Computed values

We ran GGA-PBE on SiSn (Pmm2) and found that its atomic volume is 27.6 Å³ per atom. We ran r²SCAN on rhombohedral GaF3 and found that its atomic volume is 11.5 Å³ per atom. When it is measured, the volume is 11.77 Å³/atom (293 K, diffraction). When Ti2CdP2 (#99) (10 GPa) is calculated with PET-MAD-S 1.6 (machine-learned potential), the atomic volume is 18.3 Å³ per atom. When Ba2TiNbO6 (#123) is calculated with GGA-PBE, the atomic volume is 13.6 Å³ per atom. When Pt2PdNiGe4 (#6) is calculated with GGA-PBE, the atomic volume is 16.0 Å³ per atom. We ran GGA-PBEsol on α-cristobalite SiO2 ((001) plane strained biaxially by -1.5%) and found that its atomic volume is 14.4 Å³ per atom. In the lab, unstrained SiO2 (P41212) shows a volume of 14.27 Å³/atom (diffraction). We ran PET-OMat-S (machine-learned potential) on WIrO6 (#123) (under uniaxial strain of +1.2% in the [001] direction) and found that its atomic volume is 14.1 Å³ per atom. When Ge2SiN4 (P21/m) (+1.6% biaxial strain in the (001) plane) is calculated with PET-OMAD-S+D3(BJ) (machine-learned potential), the atomic volume is 11.8 Å³ per atom.